compound, space group, system, method, remark, valence band maximum below the vacuum level [eV], lab value
SrCoOSe(10-10) surface, P63mc, -, r²SCAN+rVV10, -, 4.61, -
O3-NaScO2(10-14) surface, R-3m, -, r2SCAN, -, 5.00, -
VS2Cl2(001) surface, P-1, -, r²SCAN+D4, -, 6.25, -
Y3GaO6(110) surface, Cmc21, -, r²SCAN+rVV10, -, 5.63, -
Sr3SbBO3(11-28) surface, P63/mmc, -, r2SCAN, -, 3.24, -
ordered Mg0.8Zn0.2Se(11-20) surface, R3m, -, r2SCAN, -, 6.18, -
CsI3(010) surface, Pnma, -, r²SCAN+rVV10, -, 5.91, -
KAlO2, Fd-3m, (111) surface, r2SCAN, -, 3.63, -
Ca2ZnIrO6(011) surface, P21/c, -, r2SCAN, -, 4.76, -
SrZn2P2(01-11) surface, P-3m1, -, r2SCAN, -, 3.74, "SrZn2P2 (P-3m1): ionisation energy 5 eV (powder, photoelectron yield spectroscopy)"
Zn2GeTe4(101) surface, I-42m, -, r²SCAN+rVV10, -, 5.39, -
inverse spinel NiFe2O4(110) surface, Imma, -, r²SCAN+U+rVV10, -, 5.61, -
Nd4PdO7(100) surface, P-1, -, r2SCAN, 4f levels left out, 4.87, -
La2MgPtO6, P21/c, (111) surface, r2SCAN, -, 5.58, -
CuTe2I(001) surface, P21/c, -, r²SCAN+rVV10, -, 5.37, -
La3YO6, R-3, (21-34) surface, r2SCAN, -, 4.26, -